First-principles data

compound	symmetry	system	theory	remark	result	experiment
In4GaAsSb4	Imm2	at 6 GPa	HSE06 hybrid DFT	-	computed smallest direct gap 0.711 eV	-
CuHg2GaSe4	I-4	sheared by +2.25% between the [110] and [001] axes	HISS+SOC	-	computed smallest direct gap 0.829 eV; energy relative to the unstrained cell 1.458 meV/atom; shear stress 0.834 GPa	-
CdHgZn2Se4	P-42m	sheared by +3% between the [110] and [001] axes	DD-r²SCANH	-	computed smallest direct gap 1.486 eV	-
Al2BiSbO8	Immm	-	HISS+SOC	-	computed smallest direct gap 3.709 eV	-
antifluorite lithia	-	+2.4% strain along [110], no Poisson relaxation	PBE0	-	computed smallest direct gap 7.656 eV	-
NaYSeTe	I2_12_12_1	(001) biaxial strain, ε = -0.8%	r2SCAN meta-GGA	-	computed smallest direct gap 2.818 eV	-
Mg2Cd3Te5	I-4m2	-	OFR2	-	computed smallest direct gap 1.592 eV	Cd0.6Mg0.4Te (alloy, F-43m): band gap 2.35 eV (film, 5 K)
RhPSe	P2_13	-	GW (G₀W₀@r²SCAN)	-	computed smallest direct gap 2.142 eV	-
Li2TlSbBr6	R-3	-	GAM	-	computed smallest direct gap 2.482 eV	-
chalcopyrite silver indium telluride	-	at 2 GPa	LDA (VWN)	doubtful: the gap is so narrow that the bands may be crossed or inverted	computed smallest direct gap 0.046 eV	AgInTe2 (I-42d) at ambient pressure: smallest direct gap 1.12 eV (300 K, absorption)
magnesium orthosilicate	P-3m1	+1.2% [1-100] uniaxial strain	HSE06 hybrid DFT	-	computed smallest direct gap 6.630 eV	unstrained Mg2SiO4 (forsterite, Pnma): band gap 7.8 eV
AgHg2AlTe4	I-42m	-	HSE06 hybrid DFT	-	computed smallest direct gap 0.918 eV	-